Calculated properties

Within PBE+D3, Na2ZnGe2Se6 [I4/mcm] is found to have a heat of formation of -0.61 eV/atom.
Mn3Si [Fm-3m] was studied in r2SCAN+rVV10, where its heat of formation equals -0.24 eV/atom. In experiments on it, the formation enthalpy is -103 kJ/mol, or -0.268 eV/atom (298 K).
Within HSE06+D3, rock-salt TaC [Fm-3m] is found to have a heat of formation of -0.77 eV/atom. In experiments on TaC (Fm-3m), the formation enthalpy is -146.5 kJ/mol (298 K).
Within rVV10, CaMn2O4 [Pbcm] is found to have a heat of formation of -2.32 eV/atom.
Within SCAN, mullite-type BiMn2O5 is found to have a heat of formation of -1.86 eV/atom.
Mn2Mo3O8 [P63mc] was studied in B3LYP, where its heat of formation equals -2.14 eV/atom.
C15 NbCr2 [Fd-3m] was studied in optB86b-vdW, where its heat of formation equals -0.03 eV/atom. Measurements on it find a formation enthalpy of -20.9 kJ/mol, or -0.0722 eV/atom.
NdTe2 [P4/nmm] was studied in r2SCAN0, where its heat of formation equals -1.60 eV/atom.
spinel Na2WO4 was studied in SCAN, where its heat of formation equals -2.35 eV/atom. When it is measured, the formation enthalpy is -370.2 kcal/mol (298 K).
Within HSE06+D3, Ni3Sn-type LaAl3 [P63/mmc] is found to have a heat of formation of -0.51 eV/atom. Experimentally, LaAl3 (P63/mmc) has a formation enthalpy of -176 kJ/mol (powder, direct calorimetry).
Within rVV10, Na2SrGeS4 [R3c] is found to have a heat of formation of -1.26 eV/atom.
CsCdInTe3 [C2/c] was studied in r2SCANh, where its heat of formation equals -0.86 eV/atom.
Within rev-vdW-DF2, karrooite (MgTi2O5) is found to have a heat of formation of -3.17 eV/atom. When it is measured, the formation enthalpy is -2508.1 kJ/mol (298 K).
Ca2MgSi2O7 [P-421m] was studied in GGA-PBEsol, where its heat of formation equals -3.03 eV/atom. Experimentally, it has a formation enthalpy of -3.339 eV/atom (molten-borate solution calorimetry).
Within MACE-MPA-0 (a learned potential that was trained on PBE), at its own relaxed structure and not DFT's, K2B4O7 [P-1] is found to have a heat of formation of -2.36 eV/atom. Measurements on K2B4O7 (phase not stated) find a formation enthalpy of -796.9 kcal/mol, or -2.658 eV/atom (polycrystal, 298 K, solution calorimetry).
Within GGA-PBE, TlAsSe2 [P21/c] is found to have a heat of formation of -0.25 eV/atom.